Simulation summary

* HfLaKO4 (P4/nmm): PBEsol formation energy from the elements -3.20 eV per atom
* cubic TiSrO3: PBE calculated minimum direct energy gap 2.242 eV [experimental value: smallest direct gap 3.77 eV (cubic perovskite, single crystal, 300 K, spectroscopic ellipsometry)]
* Co6Fe11Dy2B3 (R-3m): PBE formation energy from the elements -0.10 eV per atom
* ordered Hf0.25Ti0.75Si (Pmn21), Pmn21 ordering, 40% unlike pairs: PBE volume 15.5 Å³/atom
* SnSi11 (P-4m2), +1% biaxial strain in the (001) plane: PBEsol a-axis length 3.945 angstrom, lattice parameter c 16.45 angstrom, density ρ 2.774 g/cm^3, mean NN distance 2.388 angstrom, minimum first-shell distance around Si 2.368 angstrom, longest Si–neighbour distance in the first coordination sphere 2.541 angstrom
* WAlN2 (P3m1), +2.4% biaxial strain in the (0001) plane, other dimensions held: PET-OMAD-S (machine-learned potential) strain-induced change in total energy 22.74 meV/atom, mean in-plane stress (negative in compression) 11.56 GPa
* Cr2GdGe2 (I4/mmm): PET-OMat-S (machine-learned potential) lowest zone-centre optic mode frequency (negative when imaginary) -61.10 cm^-1
* SnZrS4, atomically thin sheet, uniaxial ΔL/L0 = +1.6% along the in-plane direction orthogonal to a shortest lattice vector: r2SCAN calculated energy band gap 0.62 eV
* WZrGe2 (P-6m2): WC DOS within ~0.2 eV of EF 0.919 states/eV per atom, Fermi-surface average of vF 3.634 10⁵ m/s
* TlBr (F-43m): PBEsol volume 48.8 Å³/atom [experimental value: TlBr (Pm-3m): volume 31.52 Å³/atom (diffraction)]
* ordered Hf0.25Zr0.75O2 (Pmmm): PBEsol a-axis length 3.577 angstrom, lattice parameter b 5.058 angstrom, lattice parameter c 7.154 angstrom, density ρ 7.444 g/cm^3, mean NN distance 2.186 angstrom
* AlAgSeS (I212121): PBE0 calculated minimum direct energy gap 3.295 eV
* CoAs2 (P21/c), +1.5% shear strain between [010] and [001]: r2SCANh (remark: doubtful: the step to a band edge, which was taken from another method's bands, may not hold here) calculated energy band gap 0.62 eV [experimental value: unstrained CoAs2 (P21/c): band gap 0.35 eV (thermal gap, approximate)]
* GdTiGe (I4/mmm), -2% biaxial strain in the (001) plane: PET-OMat-S (machine-learned potential) volume 21.0 Å³/atom [experimental value: unstrained GdTiGe (I4/mmm): volume 21.17 Å³/atom (diffraction)]
* ZrAs (Fm-3m): PBE volume 20.5 Å³/atom [experimental value: ZrAs (P63/mmc): volume 20.16 Å³/atom (diffraction)]
* vacancy-ordered double perovskite SnCs2I6, -2% strain applied along the [001] axis: HSE06 calculated minimum direct energy gap 0.686 eV
* HgZn3S4 (P3m1), +3.38% shear strain between [1-100] and [11-20]: WC directional harmonic mean hole mass ⟨1/mh*⟩⁻¹ 0.506 mₑ
* ordered GaTe0.5S0.5 (R-3m): PET-OMat-S (machine-learned potential) volume 22.3 Å³/atom
* HfS2, atomically thin sheet: WC directional harmonic mean hole mass ⟨1/mh*⟩⁻¹ 0.237 mₑ
* ordered TiSi0.5Ge1.5 (C2), +1% strain applied along the [001] axis: SCAN DOS within ~0.2 eV of EF 0.349 states/eV per atom
* Fe2ZnS4 (Fd-3m): PET-OMat-S (machine-learned potential) formation energy from the elements -0.46 eV per atom
* PbSn2Si (R3m), ε = +2% along [0001], all other strain components zero: MACE-MPA-0 (machine-learned potential) strain-induced change in total energy 2.375 meV/atom, uniaxial tensile stress (negative in compression) 1.139 GPa
* SnSe, atomically thin sheet, ε_biax = +1.5% in plane: WC ionisation energy 4.50 eV
* NbTa5N6 (R3), under 12 GPa pressure: PBEsol a-axis length 5.311 angstrom, lattice parameter c 18.07 angstrom, density ρ 12.21 g/cm^3, mean NN distance 1.947 angstrom, minimum first-shell distance around N 1.945 angstrom, longest N–neighbour distance in the first coordination sphere 2.084 angstrom